DFT results

We ran DFT-r2SCAN on ScFe4Si2 (Pnnm, #58) and found that its highest magnetic moment on any atom is 2.43 Bohr magnetons, its μ_0M_s is 0.00 T, its abs(P(EF)) is 0.00 % and its energy of the lowest non-ferromagnetic order relative to the ferromagnetic state is -7 meV per magnetic atom.
When DyMn6GaGe5 (P-6m2) is calculated with DFT-r2SCAN (remark: 4f moments left out), the highest magnetic moment on any atom is 3.24 Bohr magnetons, the μ_0M_s is 0.00 T, the abs(P(EF)) is 0.00 % and the energy of the lowest non-ferromagnetic order relative to the ferromagnetic state is -32 meV per magnetic atom.
When FeAl6Si2 (P-62m, #189) is calculated with DFT-r2SCAN, the highest magnetic moment on any atom is 1.00 Bohr magnetons, the μ_0M_s is 0.00 T, the abs(P(EF)) is 0.00 % and the energy of the lowest non-ferromagnetic order relative to the ferromagnetic state is -13 meV per magnetic atom.
We ran DFT-r2SCAN on Na5Ni9O16 (P2/m, #10) and found that its highest magnetic moment on any atom is 1.56 Bohr magnetons, its μ_0M_s is 0.20 T, its abs(P(EF)) is 80 % and its energy of the lowest non-ferromagnetic order relative to the ferromagnetic state is -66 meV per magnetic atom.
When CaRuO4 (P-1, #2) is calculated with DFT-r2SCAN, the highest magnetic moment on any atom is 0.80 Bohr magnetons, the μ_0M_s is 0.00 T and the energy of the lowest non-ferromagnetic order relative to the ferromagnetic state is -17 meV per magnetic atom.
When Eu2OsH6 (Fm-3m, #225) is calculated with DFT-r2SCAN, the highest magnetic moment on any atom is 6.77 Bohr magnetons, the μ_0M_s is 1.55 T and the energy of the lowest non-ferromagnetic order relative to the ferromagnetic state is 16 meV per magnetic atom.
We ran DFT-r2SCAN on MnCo5Ga4 (P4/mmm, #123) and found that its highest magnetic moment on any atom is 3.30 Bohr magnetons, its μ_0M_s is 0.48 T, its abs(P(EF)) is 11 % and its energy of the lowest non-ferromagnetic order relative to the ferromagnetic state is 6 meV per magnetic atom.
We ran DFT-r2SCAN on Ti5FeSb2 (I4/mcm) (remark: the magnetic order is undecided) and found that its highest magnetic moment on any atom is 2.29 Bohr magnetons, its μ_0M_s is 0.21 T, its abs(P(EF)) is 17 % and its energy of the lowest non-ferromagnetic order relative to the ferromagnetic state is 2 meV per magnetic atom.
When Ag2MnSiSe4 (Pc) is calculated with DFT-HSE06, the highest magnetic moment on any atom is 4.41 Bohr magnetons and the μ_0M_s is 0.00 T.
We ran DFT-r2SCAN on LuCoAl (Amm2, #38) (remark: the magnetic order is undecided) and found that its highest magnetic moment on any atom is 1.65 Bohr magnetons, its μ_0M_s is 0.00 T, its abs(P(EF)) is 0.00 % and its energy of the lowest non-ferromagnetic order relative to the ferromagnetic state is -2 meV per magnetic atom.
When DyFeAl4 (P21/m) is calculated with DFT-r2SCAN (remark: 4f moments left out), the highest magnetic moment on any atom is 1.85 Bohr magnetons, the μ_0M_s is 0.00 T, the abs(P(EF)) is 0.00 % and the energy of the lowest non-ferromagnetic order relative to the ferromagnetic state is -105 meV per magnetic atom.
We ran r2SCAN+U on 3R-cuprous chromite and found that its highest magnetic moment on any atom is 2.44 Bohr magnetons, its μ_0M_s is 0.00 T and its energy of the lowest non-ferromagnetic order relative to the ferromagnetic state is -7 meV per magnetic atom. In the lab, it shows an ordered moment of 2.8 μB (for Cr, give or take 0.2, the largest moment of an elliptical helix, at 5 K, by neutron diffraction, on a single crystal).
We ran r2SCAN+U+rVV10 on lepidocrocite (FeO2H) (Cmcm) and found that its highest magnetic moment on any atom is 3.96 Bohr magnetons, its μ_0M_s is 0.00 T and its energy of the lowest non-ferromagnetic order relative to the ferromagnetic state is -110.5 meV per magnetic atom. Measurements on FeO2H (Pnma) find an ordered moment of 4.45 μB (for Fe, at 15 K, by neutron diffraction, on a powder). Measurements on FeO2H (goethite, Pnma) find a saturation magnetisation of 0.0025 T (weak moment from uncompensated spins at vacancies).
We ran DFT-r2SCAN on Sr2NdMn3O9 (C2/c, #15) (remark: 4f moments left out) and found that its highest magnetic moment on any atom is 2.82 Bohr magnetons, its μ_0M_s is 0.00 T, its abs(P(EF)) is 0.00 % and its energy of the lowest non-ferromagnetic order relative to the ferromagnetic state is -4 meV per magnetic atom.
When Na3Mn2SbO6 (C2/m, #12) is calculated with r2SCAN+U, the highest magnetic moment on any atom is 4.26 Bohr magnetons, the μ_0M_s is 0.00 T and the energy of the lowest non-ferromagnetic order relative to the ferromagnetic state is -19 meV per magnetic atom.
When ZrMnB4 (Pbam) is calculated with DFT-r2SCAN, the highest magnetic moment on any atom is 1.83 Bohr magnetons, the μ_0M_s is 0.00 T, the abs(P(EF)) is 0.00 % and the energy of the lowest non-ferromagnetic order relative to the ferromagnetic state is -8 meV per magnetic atom.
When Zn2CrN3 (Cmc21, #36) is calculated with DFT-r2SCAN, the highest magnetic moment on any atom is 0.94 Bohr magnetons, the μ_0M_s is 0.17 T, the abs(P(EF)) is 100 % and the energy of the lowest non-ferromagnetic order relative to the ferromagnetic state is 17 meV per magnetic atom.
When AgCoF5 (C2/c) is calculated with DFT-HSE06, the highest magnetic moment on any atom is 3.14 Bohr magnetons, the μ_0M_s is 0.00 T and the energy of the lowest non-ferromagnetic order relative to the ferromagnetic state is -28 meV per magnetic atom.
We ran DFT-r2SCAN on CeMn2Si2 (I4/mmm, #139) (remark: the magnetic order is undecided) and found that its highest magnetic moment on any atom is 3.44 Bohr magnetons, its μ_0M_s is 0.14 T, its abs(P(EF)) is 21 % and its energy of the lowest non-ferromagnetic order relative to the ferromagnetic state is -98 meV per magnetic atom.
When Fe2Ni5Al (P4/mmm, #123) is calculated with DFT-r2SCAN, the highest magnetic moment on any atom is 3.04 Bohr magnetons, the μ_0M_s is 1.08 T, the abs(P(EF)) is 52 % and the energy of the lowest non-ferromagnetic order relative to the ferromagnetic state is 18 meV per magnetic atom.
When Ni2Pd3 (C2/c, #15) is calculated with DFT-r2SCAN, the highest magnetic moment on any atom is 1.07 Bohr magnetons, the μ_0M_s is 0.47 T, the abs(P(EF)) is 74 % and the energy of the lowest non-ferromagnetic order relative to the ferromagnetic state is 34 meV per magnetic atom.
When antiperovskite Fe3PdN is calculated with DFT-r2SCAN, the highest magnetic moment on any atom is 2.70 Bohr magnetons, the μ_0M_s is 1.80 T, the abs(P(EF)) is 80 % and the energy of the lowest non-ferromagnetic order relative to the ferromagnetic state is 114.8 meV per magnetic atom.
When BaCoF6 (R-3m, #166) is calculated with r2SCAN+U, the highest magnetic moment on any atom is 0.90 Bohr magnetons, the μ_0M_s is 0.00 T and the energy of the lowest non-ferromagnetic order relative to the ferromagnetic state is -1 meV per magnetic atom.
We ran DFT-r2SCAN on SmMn7O12 (Im-3, #204) (remark: 4f moments left out) and found that its highest magnetic moment on any atom is 3.42 Bohr magnetons, its μ_0M_s is 1.60 T, its abs(P(EF)) is 100 % and its energy of the lowest non-ferromagnetic order relative to the ferromagnetic state is 6 meV per magnetic atom.